DFT results

r2SCAN gives La4Ni3Au (Pmm2) a ρ of 8.02 g cm⁻³, a ΔE vs. competing phases of 22 meV/atom, a cohesive energy per atom of 4.54 eV/atom and an electronic density of states at the Fermi level N(EF) of 0.80 per eV per atom.

r2SCAN+rVV10 gives Mg2SI2 (P-3m1) a ρ of 4.15 g cm⁻³, a ΔE vs. competing phases of 64 meV/atom and a cohesive energy per atom of 3.27 eV/atom.

r2SCAN gives BiTa5N4 (P-6m2) a net spin moment of 0.00 μB/atom.

r2SCAN+rVV10 predicts that AgRhS2 (P3m1) has a net spin moment of 0.00 μB/atom.

r2SCAN gives the (010) face of Hf3GaSi2 (Cmcm) a γ_surf of 1.77 J/m^2.

r2SCAN predicts that ThSiO (Cmcm) has a net spin moment of 0.00 μB/atom.

r2SCAN+U gives Magnéli phase Ti6O11 (P-1) a mean atomic volume of 10.7 Å³ per atom. In the lab, it shows a volume of 10.57 Å³/atom (diffraction).

r2SCAN+rVV10 gives CsLa8Au2Ge2As5Te2 (R-3m) a net spin moment of 0.00 μB/atom.

r2SCAN+U gives Sr8Cu4(NO4)(AsO4)7 (Pm) a largest atom-resolved magnetic moment of 0.71 μB, a magnetization of 0.00 T and a ferromagnetic stabilization energy relative to the lowest competing magnetic order of -10 meV per magnetic atom.

r2SCAN gives Li17MnTiTa17O36 (Cm) (remark: the magnetic order is undecided) a net spin moment of 0.07 μB/atom.

r2SCAN0 gives PbZn6Pd7F42 (R-3) an E_f of -1.96 eV/atom.

HSE06 gives CsAsS2 (C2/m) a calculated Eg^dir of 1.86 eV.

r2SCAN+U gives LiMg14Ni4TcO20 (P21/m) (remark: the magnetic order is undecided) a largest atom-resolved magnetic moment of 1.65 μB, a magnetization of 0.06 T and a ferromagnetic stabilization energy relative to the lowest competing magnetic order of -91 meV per magnetic atom.

RPBE predicts that the (100) face of pyrite-type PdSb2 has a RPBE adsorption energy of O of 1.17 eV, an OOH adsorption energy (RPBE) of 3.88 eV and a DFT-RPBE adsorption energy of atomic oxygen minus that of OOH of -2.71 eV.

r2SCAN gives Ta4Al4Si2C9 (P-3m1) a ρ of 7.90 g cm⁻³, a ΔE vs. competing phases of 60 meV/atom, a cohesive energy per atom of 6.90 eV/atom and an electronic density of states at the Fermi level N(EF) of 0.13 per eV per atom.

r2SCAN gives a neutral vacancy on the Pt sublattice in TaPt5Al (P4/mmm) a total magnetic moment change ΔM upon vacancy formation of 0.00 μB.

r2SCAN gives Cs2PbS3 (P-1) a net spin moment of 0.00 μB/atom.

r2SCAN predicts that the (001) face of Al5Si18C20PN4 (Pm) (remark: may be polar) has a γ_surf of 3.36 J/m^2.

r2SCAN gives Ca3PbS4 (P21/m) an E_f of -2.00 eV/atom.

the study of a defect (r2SCAN+rVV10, along one configuration coordinate) predicts that C on N's site in Ga2AlN3 (Cmc21) has a RT width of the acceptor PL band of 0.45 eV and a defect Huang-Rhys factor S of 7.8.

r2SCAN gives the (101) face of Tm2Ru3Ge5 (Ibam) a γ_surf of 1.32 J/m^2.

r2SCAN gives the (100) surface of HoWO4Br (P-1) a γ_surf of 0.54 J/m^2.

r2SCAN predicts that Zn2CrO4 (P4122) has an E_f of -1.83 eV/atom.

HSE06 gives RbBaZrNbO6 (P42/mmc) a calculated Eg^dir of 3.74 eV.

r2SCAN predicts that Cs4Mn15S21 (C2/m) has a ρ of 4.07 g cm⁻³, a ΔE vs. competing phases of 62 meV/atom, a cohesive energy per atom of 3.89 eV/atom and an electronic density of states at the Fermi level N(EF) of 0.29 per eV per atom.

r2SCAN gives the (10-2) face of RhSnBr5 (P21) a γ_surf of 0.03 J/m^2.

r2SCAN gives NaGaSe2 (I4/mcm) a K0 of 31 GPa.

r2SCAN predicts that the (110) face of Co2GaGe (Fm-3m) (remark: on (110), nearest to Co) has a kinetic barrier to dissociative adsorption of H2 gas with the r2SCAN meta-GGA of 0.04 eV.

r2SCAN gives Ir3Pt19Cu2Si12 (P-42m) a net spin moment of 0.00 μB/atom.

r2SCAN+U gives CuMnTiO4 (Imma) an E_f of -2.19 eV/atom.

r2SCAN gives the (100) face of Ag8Mg16Ga7SnPS31 (Cm) (remark: may be polar) a γ_surf of 0.60 J/m^2.

r2SCAN gives the (061) surface of ZrSi2 (Cmcm) a γ_surf of 1.51 J/m^2.